First-principles data

Formula  Space group  Case  Theory  Remark  Result  experimental value
wurtzite GaN  P63mc  -  LDA  -  theoretical widest DOS gap near the Fermi level E_F 1.897 eV; theoretical E_LUMO − E_HOMO 1.897 eV  band gap = 3.39 eV (wurtzite, 298 K)
Zn3CdSe2STe  Pmm2  -  GLLB-SC  -  conduction-band effective mass 0.12 m₀  -
MnAl6  Cmcm  Ru substituting for Mn, 1 in 4  PBE  -  DOS within ~0.4 eV of E_F 0.300 states/eV per atom  -
(001) rock salt CsBr surface  Fm-3m, no. 225  film 3.6 angstroms in thickness  r²SCAN  -  electron affinity χ 0.86 eV  -
VOCl  Pmmn  sheet, 1 layer  LDA  -  DOS within ~0.2 eV of E_F 0.907 states/eV per atom; spin polarization near the Fermi level 100 %; largest on-site spin moment 1.482 Bohr magnetons  -
tantalum niobium nitride (TaNbN2)  Imm2, no. 44  (100) slab, film 5.9 angstroms in thickness  MACE-MPA-0 (machine-learned potential)  -  surface energy per unit area 2.54 J m⁻²  -
RhCo4Ni2 intermetallic  R3m, no. 160  (11-20) slab, film 5.1 angstroms in thickness  SevenNet-l3i5 (machine-learned potential)  -  surface energy per unit area 2.35 J m⁻²  -
(010) GaAl2As2Sb surface  Cm, no. 8  film 8.4 angstroms in thickness  PBE  -  ionisation energy 5.08 eV  -
indium antimonide (InSb)  -  slab model of the (010) surface, thickness ≈ 9 Å, P substituted for the outermost Sb  LDA  doubtful  DOS within ~0.2 eV of E_F 0.486 states/eV per atom  -
GeSn2SiO8  P2/m, no. 10  -  r²SCAN  -  orientationally averaged effective hole mass (harmonic average) 1.412 m₀; polycrystalline shear modulus in the Voigt-Reuss-Hill approximation 127.6 GPa; Young's modulus E in the Hill approximation 325.9 GPa; maximum zone-centre vibrational frequency of the computational cell 865.4 cm-1; enthalpy of mixing ΔH_mix from the P2/m end members GeSi3O8 and GeSn3O8 70.22 meV per atom  -
rock-salt RbH  Fm-3m  (110) surface, 12.6 Å film  TPSS  -  theoretical lowest direct bandgap 3.047 eV  bulk RbH (Fm-3m): optical gap = 4.91 eV (at an unstated temperature, by optical transmission)
Sn4Ge8Se3STe8  P3m1, no. 156  -  PET-MAD-S 1.6 (machine-learned potential)  -  polycrystalline shear modulus in the Voigt-Reuss-Hill approximation 20.45 GPa; Young's modulus E in the Hill approximation 49.46 GPa; elastic stiffness constant C11 74.47 GPa; elastic stiffness constant C12 16.67 GPa; elastic stiffness constant C13 20.18 GPa; elastic stiffness constant C33 25.53 GPa  -
CdHg2Te3  Imm2  (010) surface, 13.8 Å film  HSE06+D3(BJ)  -  theoretical band gap E_g 1.26 eV  -
(10-10) wurtzite AlP surface  P6_3mc, no. 186  film 16.8 angstroms in thickness  PBE0@PBE  -  electron affinity χ 3.27 eV  -
Cd4Mg2S3Se3  P-3m1, no. 164  -  PBE+D3(BJ)  doubtful  DOS within ~0.4 eV of E_F 0.079 states/eV per atom  -
(10-11) hcp Cu surface  -  film 5.9 angstroms in thickness  PBE  -  DOS within ~0.2 eV of E_F 0.357 states/eV per atom  -
BiSbS3  -  2D sheet  LDA  -  electron affinity χ 5.63 eV  -
ferroelectric LiNbO3  -  -  PBE  -  a 5.183 Å; c-axis lattice parameter 14.00 Å; crystal density 4.524 g/cc; nearest-neighbor distance averaged over all atoms 1.923 Å; average distance between Li and its 6 nearest neighbours 2.171 Å  a = 5.148, c = 13.863 Å (hexagonal axes), density = 4700 kg/m³ (single crystal, trigonal 3m)
TaWMoN3  R3  Pb substituting for W, under +0.75% of biaxial strain in the (0001) plane, 1 in 4  PBE  -  substitution energy 3.56 eV  -
Hg3S2Te  P3m1, no. 156  -  Stillinger-Weber (force field)  -  volume per atom 27.6 Å³/atom  -
iridium nickel germanide (IrNiGe2)  P2_1/m, no. 11  -  PW91  -  formation energy -0.26 eV atom⁻¹  -
(10-10) hexagonal CdS surface  -  film 7.3 angstroms in thickness  PBE  -  surface energy per unit area 0.31 J m⁻²  -
W2Mo5 intermetallic  C2/m, no. 12  (001) slab, film 10.3 angstroms in thickness  EAM (force field)  -  surface energy per unit area 2.83 J m⁻²  -
potassium tantalum niobium oxide (K2TaNbO6)  P4/mmm, no. 123  neutral oxygen-site vacancy (V_O) (next to 2 Nb), 30-atom supercell  PBEsol  -  average nearest-neighbor outward relaxation at the defect site 0.173 Å; max. displacement of host atoms 0.173 Å  -